First-principles data

LaGdGe2Sn2 [Pmm2, orthorhombic], 2/2 superlattice by DFT-PBE -> mean atomic volume 26.9 Å³/atom
Ti2CuRuNi2Al2 [P4mm], 1 + 1 superlattice by WC -> mean atomic volume 13.1 Å³/atom
MoO3 [P4/nmm] by DFT-PBE -> mean atomic volume 14.9 Å³/atom; vs measured: MoO3 (Pnma): volume = 12.68 Å³/atom (diffraction)
Ni3Nb [Pmmn, orthorhombic] by PET-OMat-S (machine-learned potential) -> mean atomic volume 12.4 Å³/atom; vs measured: volume = 12.44 Å³/atom (diffraction)
Al2Ga2SbAs3 [R3m] by DFT-PBE -> mean atomic volume 25.3 Å³/atom
NiB [Pnma] by DFT-PBEsol -> mean atomic volume 7.9 Å³/atom; vs measured: NiB (Cmcm): volume = 8.02 Å³/atom (diffraction)
WAl5 [P6322] by PET-MAD-S 1.6 (machine-learned potential) -> mean atomic volume 15.1 Å³/atom
SnBiPtPd [P-6m2, hexagonal], 2/2 superlattice by PET-OMAD-S (machine-learned potential) -> mean atomic volume 21.1 Å³/atom
AlGaScBP4 [Pm, monoclinic], 1/1 superlattice by RPBE -> mean atomic volume 19.8 Å³/atom
Li6O2BrCl [P4/mmm, tetragonal], 2/2 superlattice by MACE-MPA-0 (machine-learned potential) -> mean atomic volume 12.4 Å³/atom
Zn4TeSeS2 [Cm, monoclinic], 1/1 superlattice by DFT (LDA) -> mean atomic volume 21.5 Å³/atom
Ga3In3P2As2Sb2 [Pmm2, orthorhombic], 1/1 superlattice by PET-MAD-S 1.6+D3(BJ) (machine-learned potential) -> mean atomic volume 26.2 Å³/atom
SiGe [I-4m2], 3 + 3 superlattice by DFT-PBE -> mean atomic volume 22.1 Å³/atom
Sn2Pb2TeSSe2 [P4/mmm, tetragonal], 1/1 superlattice by rev-vdW-DF2 -> mean atomic volume 30.2 Å³/atom
Ag2PtNiMo4 [Pmm2, orthorhombic], 1/1 superlattice by MACE-MPA-0 (machine-learned potential) -> mean atomic volume 15.4 Å³/atom
LaYO3 [P-3m1], 2 + 2 superlattice by PET-MAD-S 1.6 (machine-learned potential) -> mean atomic volume 14.9 Å³/atom
chalcopyrite SnZnAs2 by DFT-PBEsol -> mean atomic volume 25.1 Å³/atom; vs measured: volume = 25.04 Å³/atom (diffraction)
Cu2NiIr [P3m1, trigonal] by PET-OMat-S (machine-learned potential) -> mean atomic volume 12.5 Å³/atom
TiNbN2 [P-3m1, trigonal] by DFT-PBE -> mean atomic volume 10.4 Å³/atom
In3AlP4 [Cm] by DFT-PBEsol -> mean atomic volume 24.0 Å³/atom
Mo [Im-3m, cubic] by PET-MAD-S 1.6 (machine-learned potential) -> mean atomic volume 15.8 Å³/atom; vs measured: volume = 15.59 Å³/atom (diffraction)
PbBrCl [Cmmm, orthorhombic], 1/1 superlattice by DFT-PBE -> mean atomic volume 37.0 Å³/atom
Mg2Cu4SnSi [P-6m2], 1 + 1 superlattice by DFT-PBE -> mean atomic volume 15.7 Å³/atom
SnPbSeS [P4/mmm, tetragonal] by SevenNet-l3i5 (machine-learned potential) -> mean atomic volume 27.4 Å³/atom
zinc-blende AlAs by DFT (LDA) -> mean atomic volume 22.6 Å³/atom; vs measured: volume = 22.67 Å³/atom (diffraction)
Hf4CN3 [C2/m] by DFT-PBE -> mean atomic volume 12.1 Å³/atom
CdZn3Se2Te2 [P3m1] by DFT (r2SCAN) -> mean atomic volume 27.0 Å³/atom
SnZnCu2Se2S2 [P-4, tetragonal], 2/2 superlattice by PET-MAD-S 1.6 (machine-learned potential) -> mean atomic volume 21.5 Å³/atom
AgLi [P-3m1, trigonal], 3/3 superlattice by DFT-PBEsol -> mean atomic volume 17.0 Å³/atom; vs measured: AgLi (Pm-3m): volume = 15.90 Å³/atom (diffraction)
PdNi [P4/nmm, tetragonal], 2/2 superlattice by MACE-MPA-0 (machine-learned potential) -> mean atomic volume 13.3 Å³/atom
GaAlAsP [Pmm2, orthorhombic], 2/2 superlattice by GFN1-xTB (tight binding) -> mean atomic volume 22.2 Å³/atom
TaP2 [C2/m, monoclinic] by DFT-PBE -> mean atomic volume 16.1 Å³/atom